DFT results

When ordered Na₀.₅Li₀.₅AuPbTe₂ (P2) (-3% strain applied along the [100] axis) is calculated with r2SCAN, the calculated E_g (direct) is 1.692 eV.
When CuPdSc₂ (P4/mmm) is calculated with rMS-RPBEl, the volume is 17.8 Å³ per atom.
We ran PET-OMat-S (machine-learned potential) on AuGeSb (P3m1) (remark: doubtful: it relaxed to a cell whose proportions differ from the given one's by over 8%) and found that its c44 is 19.63 GPa, its ν_H is 0.348, its v_L (polycrystal) is 2.207 km/s, its transverse acoustic velocity v_T in polycrystalline form is 1.065 km/s and its Debye temperature derived from elastic moduli is 125.9 K.
When Pt₂Nb (Fd3̄m) is calculated with MACE-MPA-0 (machine-learned potential), the modulus of rigidity (Hill average) is 121.2 GPa, the Hill-averaged Young's modulus is 305.9 GPa, the c11 is 339.0 GPa, the c12 is 151.7 GPa, the c44 is 144.0 GPa and the ν_H is 0.262.
When Pd2Cd5Au (Cmmm) is calculated with PET-OMat-S (machine-learned potential) (remark: doubtful: it relaxed to a cell whose proportions differ from the given one's by over 8%), the softest optical mode frequency at q = 0 (negative if unstable) is 40.70 cm⁻¹.
Measurements on unstrained CuCNS (Pbca) find a volume of 16.53 Å³/atom (diffraction). We ran r2SCAN on 3R β-CuCNS (R3m) (+1% uniaxial strain along [11-20]) and found that its volume is 17.0 Å³ per atom.
We ran HISS on V5Cu (Cmmm) and found that its volume is 12.8 Å³ per atom.
We ran PBEsol on BiInO2S (P4mm) (remark: doubtful) and found that its conduction-band effective mass is 0.36 m₀.
When BiGa₂AsO₈ (Cmmm) is calculated with r2SCAN, the D_calc is 7.217 g/cc, the average nearest-neighbor distance is 1.905 Å, the unit-cell edge length a is 6.341 Å, the lattice constant b is 6.546 Å, the cell length c is 6.112 Å and the ⟨d_NN⟩ (As site, 6-fold coordination) is 1.853 Å.
When Pd₂W (Immm) (+3% biaxial strain parallel to (001)) is calculated with AM05, the density of states N(E) averaged over approximately E_F ± 0.2 eV is 0.588 states/eV per atom, the mean Fermi velocity ⟨v_F⟩ is 5.045 10⁵ m/s, the total energy per atom referenced to zero strain is 40.40 meV/atom and the mean in-plane stress σ_∥ (positive = tensile) is 14.27 GPa.
When Heusler AlCo₂Nb (Fm3̄m) (+0.8% biaxial strain parallel to (001)) is calculated with MACE-MPA-0 (machine-learned potential), the total energy per atom referenced to zero strain is 0.782 meV/atom and the mean in-plane stress σ_∥ (positive = tensile) is 1.243 GPa.
We ran r2SCAN on MgLi₂Cl₄ (Cmmm) and found that its static ε_r is 8.8.
Experimentally, unstrained Na (bcc, Im-3m) has a band gap of 0 eV (a metal, no gap). We ran HSE06 on body-centered cubic Na (-0.75% biaxial strain parallel to (111)) and found that its calculated energy gap is 0.00 eV.
We ran PBEsol on TeO₃ (R3̄c) (+2% strain applied along the [0001] axis) (remark: doubtful) and found that its relative permittivity ε_r (electronic contribution, averaged over directions) is 5.444 and its direction-averaged n(0) is 2.333.
When ordered Ga₀.₅Al₀.₅BAs₂ (Pm) is calculated with HSE06, the D_calc is 4.785 g/cc, the average nearest-neighbor distance is 2.177 Å, the unit-cell edge length a is 6.378 Å, the lattice constant b is 3.687 Å, the cell length c is 6.524 Å and the conventional-cell β is 109.0 deg.
We ran HSE06 on ordered BePbP₁.₅Sb₀.₅ (C2) and found that its softest optical mode frequency at q = 0 (negative if unstable) is 65.00 cm⁻¹.
When WTaZr₈ (P1̄) is calculated with PBEsol (remark: doubtful: the cell and its end members may not have kept one structure), the ΔH_mix relative to Zr₄W (I4/m) and Zr₄Ta (I4/m) is -2.408 meV/atom.
We ran r2SCAN on Nb₂P₃ (P6̄m2) and found that its intrinsic resistivity at 300 K is 113.0 micro-ohm cm.
When LiZrNO (Pmmn) is calculated with SevenNet-l3i5 (machine-learned potential) (remark: without LO-TO splitting), the highest-frequency Γ mode without LO–TO splitting is 563 cm⁻¹.
When Ti₂CaO₅ (C2) is calculated with vdW-DF3-opt1, the calculated energy gap is 2.17 eV.
We ran HSE06 on SnLa₂MgO₆ (R3̄) (+2.4% strain applied along the [0001] axis) and found that its calculated energy gap is 5.94 eV.
When GaZrHf (P4/nmm) is calculated with r2SCAN, the density of states N(E) averaged over approximately E_F ± 0.2 eV is 0.855 states/eV per atom.
When NiTiSi₄ (R3̄m) is calculated with r2SCAN+rVV10, the E_f is -0.36 eV/atom.
When Sc₂GeSb₂Te₇ (P3̄m1) (-1% biaxial strain parallel to (0001)) is calculated with B3PW91, the calculated energy gap is 0.98 eV.
When ordered MgGeP₁.₅Sb₀.₅ (C2) is calculated with HSE06, the calculated E_g (direct) is 1.639 eV.
We ran PBEsol+DMFT on SnMoW₂C₄ (P3m1) and found that its largest long-lived d-shell local moment in the paramagnetic state is 0.060 μB, its maximum equal-time d-shell moment is 1.712 μB and its quasiparticle mass renormalisation is 1.018.
We ran r2SCAN on La₄O₄TeS (Cmmm) and found that its D_calc is 6.108 g/cc, its average nearest-neighbor distance is 2.594 Å, its unit-cell edge length a is 5.732 Å, its lattice constant b is 12.89 Å, its cell length c is 5.732 Å and its average distance between Te and its 22 nearest neighbours is 3.796 Å.
When MnHg₂MgTe₄ (P4̄m2) is calculated with PBEsol (remark: not the ground state), the magnetic moment per atom is 0.62 μB/atom.
We ran SCAN+rVV10 on ZnCuZrHf (P4mm) (remark: doubtful: it includes the strain energy of another functional's geometry) and found that its E_f is -0.23 eV/atom.
When GaPtHfLi (F4̄3m) is calculated with r2SCAN+rVV10, the volume is 15.2 Å³ per atom.
When TiLi₂K₂Se₄ (C222) is calculated with PBEsol (remark: doubtful), the conduction-band effective mass is 1.43 m₀.
When Cu₈Co (I4/mmm) is calculated with r2SCAN, the magnetic moment per atom is 0.20 μB/atom.